| crystal | symmetry | system | functional | remark | result | measured |
|---|---|---|---|---|---|---|
| Bi2RuAlO6 | Pmm2 | - | PBE | - | heat of formation -1.41 eV per atom | - |
| VSnS4 | P-3m1, No. 164 | on the lattice of VSnSe4 | PBE+D3(BJ) | - | mean nearest-neighbor separation 2.515 Å; average distance from the S site to its 3 nearest neighbors 2.516 Å | - |
| NaCl-type gadolinium monophosphide | - | - | PBEsol | - | cell volume per atom 22.6 Å³/atom | - |
| ordered Hf0.5Zr0.5W0.5Mo1.5 | R3m, No. 160 | +3% biaxial strain in the (0001) plane, other dimensions held | optB86b-vdW | - | calculated band gap 0.00 eV | - |
| Sc6InN7 | Immm | - | PET-MAD-S 1.6 (machine-learned potential) | - | bulk modulus 195 GPa | - |
| Sn2ZnSe3 | I4/mmm | - | rev-vdW-DF2 | - | calculated band gap 0.00 eV | - |
| K2ClBr | R-3m | +3% uniaxial strain along [11-20] | vdW-DF-cx | without LO-TO splitting | top zone-centre optical mode 147 cm^-1 | - |
| ZnTlGaO4 | R3m, No. 160 | at 4.5 GPa | WC | - | cell volume per atom 12.1 Å³/atom | - |
| ordered Ba0.5Ca0.5MnO3 | P4/mmm, No. 123 | +1% biaxial strain in the (001) plane | PBE | not the ground state | magnetization M 0.60 μB/atom | - |
| In6PAs2Sb3 | Cm, No. 8 | +0.5% biaxial strain in the (100) plane | optB88-vdW | - | calculated band gap 0.00 eV | - |
| MoAu7 | Fm-3m, No. 225 | - | PBEsol | - | density of states within about 0.2 eV of the Fermi energy 0.570 states/eV per atom; spin polarization P close to the Fermi level -17.04 %; largest on-site spin moment 2.318 Bohr magnetons | - |
| ordered Sn0.25Ge0.25Si0.5O2 | P1, No. 1 | +0.8% uniaxial strain along [001] | HSE06@PBE | - | calculated band gap 4.78 eV | - |
| InAlO3 | R32 | -1.5% uniaxial strain along [1-100] | PBEsol | - | ⟨ε⊥⟩ 0.498 % | - |
| CoGe (cobalt monogermanide) | P6_3/mmc, No. 194 | - | PBEsol | - | density of states within about 0.2 eV of the Fermi energy 0.542 states/eV per atom; mean Fermi velocity ⟨vF⟩ 5.097 10⁵ m/s | - |
| SiC (carborundum) | P3m1, No. 156 | - | PBEsol | - | total-energy difference E − E_P63mc 1.02 meV atom⁻¹ | - |
| Ru (elemental ruthenium) | Im-3m, No. 229 | - | r2SCAN | - | cell volume per atom 14.0 Å³/atom | Ru (P63/mmc): volume = 13.57 Å³/atom (diffraction) |
| NiCo2S4 | C2/m | - | revPBE | - | density of states within about 0.2 eV of the Fermi energy 0.665 states/eV per atom; Hill-averaged shear modulus GH 44.38 GPa; aggregate Young's modulus Y (VRH) 114.8 GPa; Poisson's ratio (Hill) 0.294; longitudinal wave velocity of the polycrystalline aggregate 5.551 km s⁻¹; transverse acoustic velocity vT in polycrystalline form 3.001 km s⁻¹ | - |
| zinc-blende Si0.5Ge0.5 | - | - | SCAN | - | total-energy difference E − E_Cm 14.15 meV atom⁻¹ | - |
| K2AgCoF6 | Fm-3m, No. 225 | -0.5% biaxial strain in the (001) plane | PET-OMat-S (machine-learned potential) | - | energy relative to the unstrained structure 0.230 meV atom⁻¹; half-trace of the in-plane stress tensor (compression negative) -0.478 GPa | - |
| MgZn3O4 | Pm-3m | - | SevenNet-0 (machine-learned potential) | - | cell volume per atom 10.1 Å³/atom | - |
| Li2ZnVF7 | Imma | - | PBE+U | - | largest on-site spin moment 1.900 Bohr magnetons | - |
| NiBNP | P-6m2, No. 187 | - | rev-vdW-DF2 | - | cell volume per atom 13.7 Å³/atom | - |
| Janus SnSSe | P3m1 | - | PET-OMat-S+D3(BJ) (machine-learned potential) | - | C44 9.40 GPa | - |
| half-Heusler ThPtSn | - | - | PBEsol | - | Hill-averaged shear modulus GH 45.62 GPa; aggregate Young's modulus Y (VRH) 121.5 GPa; C11 200.6 GPa; C12 80.28 GPa; C44 37.86 GPa | - |